Calculated properties

yttrium cobalt boride YCo3B2 in No. 191 | TM | theoretical VBM–CBM gap: 0.0 eV; vs lab value: band gap = 0 eV (a metal, no gap)
gallium monosulfide in No. 58 | DFT-LDA | theoretical smallest valence-to-conduction band gap at the same k-point: 1.933 eV; vs lab value: GaS (P63/mmc): smallest direct gap = 2.83 eV (single crystal, 298 K, E0 reflection peak at zone centre, possibly excitonic, same for both polarizations)
Zn5SSe4 in No. 160, under biaxial strain of +2.4% in the (11-20) plane, other dimensions fixed | GW (G₀W₀@PBEsol) | theoretical smallest valence-to-conduction band gap at the same k-point: 2.151 eV; vs lab value: ZnS0.2Se0.8 (P63mc): band gap = 2.84 eV (nanostructure, UV-vis absorption edge)
RbCsTeF6 in No. 143, under biaxial strain of +1% in the (0001) plane | SevenNet-l3i5 (machine-learned potential) | E_strain: 0.454 meV/atom | half-trace of the in-plane stress tensor (compression negative): 0.362 GPa
Mg2K2AsP in No. 11, (2,2) superlattice | GGA-PBEsol | mean electronic dielectric constant ε∞: 6.504 | average κL at 300 K: 3.127 W/(m K) | orientation-averaged phonon thermal conductivity at 300 K for isotopically pure material: 3.160 W/(m K) | n∞ (orientational average): 2.550
cesium platinum hydride Cs2PtH4 in No. 139 | PET-MAD-S 1.6 (machine-learned potential) | minimum optical phonon frequency ω_min at the Γ point (imaginary modes negative): 41.27 1/cm
Fe-Pd-Pt compound Fe4PdPt3 in No. 139 | PET-OMat-S (machine-learned potential) | volume: 14 Å³ per atom
strontium ruthenium cobalt arsenide SrRuCoAs2 in No. 119 | GGA-PBEsol | minimum optical phonon frequency ω_min at the Γ point (imaginary modes negative): 106.1 1/cm | phonon-induced electrical resistivity parallel to the basal plane at 300 K: 37.14 μΩ cm | phonon contribution to the c-axis resistivity at 300 K: 50.35 μΩ cm | electron-phonon interaction constant lambda: 0.370 | electron mean free path λ (300 K): 5.100 nm
zirconium ruthenium silicide ZrRu2Si2 in No. 139 | HSE (remark: doubtful: it includes the strain energy of another functional's geometry) | E_form: -1.0 eV/atom
rhenium rhodium cobalt silicide ReRhCoSi in No. 216, fixed MnRhCoSi cell | DFT-LDA | theoretical VBM–CBM gap: 0.0 eV
Ga5N3Sb2 in No. 160 | DFT-LDA (remark: doubtful: it includes the strain energy of another functional's geometry) | E_form: -0.3 eV/atom
dimagnesium silicate in No. 36, under biaxial strain of +2.4% in the (001) plane | SevenNet-l3i5 (machine-learned potential) | volume: 9 Å³ per atom; vs lab value: unstrained Mg2SiO4 (Pnma): volume = 10.37 Å³/atom (diffraction)
indium gallium aluminum arsenide In3GaAl3As7 in No. 160 | GGA-PBEsol | theoretical smallest valence-to-conduction band gap at the same k-point: 0.171 eV
AlGa3P3N in No. 25 | GGA-PBEsol | HV (empirical estimate): 8.879 GPa | polycrystalline longitudinal elastic wave velocity vl: 6.605 km s⁻¹ | transverse elastic wave velocity in the polycrystal: 3.788 km s⁻¹ | θD from elastic constants: 483.7 K
K2Na2MgZn3P4 in Fmm2 | PET-MAD-S 1.6 (machine-learned potential) | bulk modulus K: 30 GPa
molybdenum niobium sulfide MoNb2S6 in No. 148 | r2SCAN+rVV10 | minimum optical phonon frequency ω_min at the Γ point (imaginary modes negative): -112.2 1/cm
Hf-W-Cu compound HfWCu4 in No. 216 | GGA-PBEsol | net magnetic moment μ: 0.2 μB per atom
Pt-Ag-Cu compound Pt3Ag2Cu in No. 164, uniaxial ε_[11-20] = +2%, ε⊥ = 0 | r²SCAN | minimum optical phonon frequency ω_min at the Γ point (imaginary modes negative): 31.28 1/cm
palladium zinc fluoride PdZnF6 in No. 148 | PET-OMAD-S (machine-learned potential) (remark: without LO-TO splitting) | highest optical phonon frequency at Γ: 568 1/cm
Pb8SSe3Te4 in No. 166 | HSE | theoretical smallest valence-to-conduction band gap at the same k-point: 0.950 eV | harmonic mean of the directional hole effective masses: 0.127 m₀
HgAu2SiS4 in No. 121 | GGA-PBEsol | volume: 21 Å³ per atom
hafnium aluminum oxide Hf2AlO in No. 194, fixed Ti2AlO cell | mBEEF | average DOS within approximately ±0.2 eV of the Fermi level: 0.384 states/eV per atom
Ti2Au3Ag in P4mm | GGA-PBEsol | E_form: -0.4 eV/atom
lithium indium bismuth chloride Li2InBiCl6 in No. 148 | DD-RSH-CAM | theoretical VBM–CBM gap: 4.7 eV